Computed values

Q: What does GFN1-xTB (tight binding) give for rock-salt indium mononitride (remark: without LO-TO splitting)?
A: The highest Γ-point phonon frequency is 257 cm-1.
Experimentally, InN (F-43m) has a highest zone-centre phonon of 457 cm⁻¹ (film, Raman scattering).

Q: What does DFT-LDA give for boron nitride (space group P-6m2, hexagonal) (ε_biax = +4.5% in the (0001) plane)?
A: The conduction-band effective mass is 0.91 m_0.

Q: What does DFT-LDA give for B1 caesium hydride?
A: The hole effective mass (harmonic mean over directions) is 0.528 m_0.

Task: estimate the TPSS result for WVGe₂ (space group Pmm2, orthorhombic).
Answer: volume 14.9 Å^3/atom

Q: What does DFT-LDA give for cubic barium zirconium oxide (space group Pm-3m, cubic) (ε_biax = +1.6% in the (110) plane)?
A: The volume is 14.6 Å^3/atom.
Measurements on unstrained BaZrO3 (Pm-3m) find a volume of 14.73 Å³/atom (diffraction).

Task: estimate the DFT (PBE) result for an isolated sheet of vanadium(IV) sulfide.
Answer: average two-dimensional elastic modulus E2D 91.81 N/m and maximum spin magnetic moment on a single atom 0.882 Bohr magnetons

Task: estimate the r2SCAN meta-GGA result for cesium thallium trichloride (space group Fm-3m, cubic) (-1% axial strain in the [111] direction).
Answer: hole effective mass (harmonic mean over directions) 0.613 m_0, energy relative to the unstrained structure 0.111 meV atom⁻¹ and uniaxial tensile stress (negative in compression) -0.103 GPa

Task: estimate the DFT (PBEsol) result for Fe3PtNi8 (space group Pmmm) (+3% biaxial strain in the (100) plane).
Answer: DOS within ~0.4 eV of EF 0.941 states/eV per atom, spin polarisation in the vicinity of the Fermi level -55.15 %, maximum spin magnetic moment on a single atom 2.915 Bohr magnetons and average in-plane normal stress (+ tensile, − compressive) 6.910 GPa

Task: estimate the DFT (PBE) result for an isolated sheet of Cd₂AsCl (remark: doubtful).
Answer: work function 4.68 eV

Q: What does r2SCAN meta-GGA give for B₃N₂P (space group Imm2, orthorhombic) (uniaxial [100] strain of +1.6%, laterally clamped)?
A: The computed minimum direct band gap is 1.226 eV.

Task: estimate the DFT (PBEsol) result for La₂FeAlO₆ (space group R-3, rhombohedral) (ε_biax = -1.6% in the (0001) plane).
Answer: volume 10.6 Å^3/atom

Q: What does SevenNet-l3i5 (machine-learned potential) give for LaLuNb₂O₈ (space group C2, monoclinic)?
A: The compression modulus is 121 GPa.

Q: What does r2SCAN+rVV10 give for Sn₃GeO₈ (space group Cmmm, orthorhombic) (+2% axial strain in the [010] direction)?
A: The computed bandgap energy is 1.43 eV.

Task: estimate the HSE06@PBE result for BaSnO₂ (space group P4/nmm, tetragonal) (in the unit cell of PbSnO₂).
Answer: computed minimum direct band gap 2.090 eV

Task: estimate the r2SCAN meta-GGA result for ilmenite-type magnesium metastannate (space group R-3, rhombohedral) (2.5 GPa).
Answer: cell length a 5.245 Å, lattice parameter c 13.99 Å, density 5.709 g/cm³, average nearest-neighbor distance 2.032 Å and avg. NN distance at the Sn site (6 neighbors) 2.079 Å
Experimentally, MgSnO3 (rhombohedral, R-3) at ambient pressure has a = 5.234 Å.

Q: What does SevenNet-0 (machine-learned potential) give for Cd₂SSe (space group P-6m2, hexagonal) (ε_biax = +2.4% in the (0001) plane)?
A: The energy relative to the unstrained structure is 7.705 meV atom⁻¹ and the average in-plane normal stress (+ tensile, − compressive) is 2.215 GPa.

Task: estimate the rev-vdW-DF2 result for Sn2OH2 (space group C2/m).
Answer: cell length a 9.050 Å, lattice constant b 7.694 Å, lattice parameter c 4.880 Å, density 5.012 g/cm³, average nearest-neighbor distance 2.003 Å and β (conventional cell) 94.98 degrees

Q: What does DFT (PBEsol) give for WSiGe (space group P3₂12, trigonal) (+1.5% axial strain in the [0001] direction)?
A: The lowest optical-branch frequency at the BZ center (negative for an imaginary mode) is 127.4 cm-1.

Q: What does DFT (PBEsol) give for LiAgSe (space group P4/nmm) (on the lattice of LiAgS) (remark: doubtful)?
A: The DOS within ~0.4 eV of EF is 0.074 states/eV per atom.

Q: What does DFT-LDA give for NaMnAs (space group P4/nmm)?
A: The maximum spin magnetic moment on a single atom is 3.046 Bohr magnetons.
Measurements on it find an ordered moment of 4.01 μB (powder, for Mn, 14 K, neutron diffraction).

Task: estimate the PBE+D3 result for SrAuSi₃ (space group I4mm, tetragonal).
Answer: volume 19.1 Å^3/atom

Task: estimate the PET-MAD-S 1.6 (machine-learned potential) result for ThMoB4 (space group Cmmm).
Answer: volume 11.2 Å^3/atom
Experiment gives ThMoB4 (Cmmm) a volume of 11.35 Å³/atom (diffraction).

Q: What does r2SCAN meta-GGA give for MoCrO4 (space group Cmm2) (+2% uniaxial strain along [100])?
A: The DOS within ~0.4 eV of EF is 0.160 states/eV per atom and the maximum spin magnetic moment on a single atom is 2.703 Bohr magnetons.

Task: estimate the DFT (PBEsol) result for Ti₃VCN₃ (space group Amm2, orthorhombic).
Answer: DOS within ~0.2 eV of EF 0.427 states/eV per atom

Q: What does GLLB-SC give for AsNbO₄ (space group Pna2₁, orthorhombic)?
A: The conduction-band effective mass is 2.58 m_0.

Q: What does PBE+D3(BJ) give for Al₄PAs₂Sb (space group R3m, rhombohedral) (+0.5% axial strain in the [0001] direction)?
A: The computed bandgap energy is 0.47 eV.

Task: estimate the MACE-MPA-0 (machine-learned potential) result for Ag₄AlGa₃O₈ (space group P-3m1, trigonal).
Answer: single-crystal elastic constant C44 28.23 GPa, Poisson's ratio (Hill) 0.320, polycrystalline P-wave velocity 5.740 km/s, isotropic aggregate VS 2.955 km/s and elastic-constant Debye temperature TD 427.0 K

Task: estimate the PBE+U result for SrCdCr4O8 (space group Immm).
Answer: formation energy -2.16 eV per atom

Task: estimate the PBE0@PBE result for In2AlGaS6 (space group R3).
Answer: computed bandgap energy 2.22 eV

Q: What does GLLB-SC give for an isolated sheet of aluminum trichloride (under an in-plane biaxial strain of -1%)?
A: The computed bandgap energy is 9.12 eV.

Task: estimate the PBE+D3(BJ) result for SrGeCO (space group P3m1, trigonal).
Answer: volume 16.1 Å^3/atom

Q: What does SevenNet-l3i5 (machine-learned potential) give for ScGaN₂ (space group Imma, orthorhombic)?
A: The energy relative to the ordered P4/mmm structure is -17.19 meV atom⁻¹.